cubic BZO; SCAN (remark: without LO-TO splitting); ω_max(Γ): 495 1/cm [observed: highest zone-centre phonon = 520 cm⁻¹ (cubic perovskite, ceramic, IR spectroscopy)]
211 MAX phase vanadium aluminum carbide; rev-vdW-DF2 (remark: without LO-TO splitting); ω_max(Γ): 704 1/cm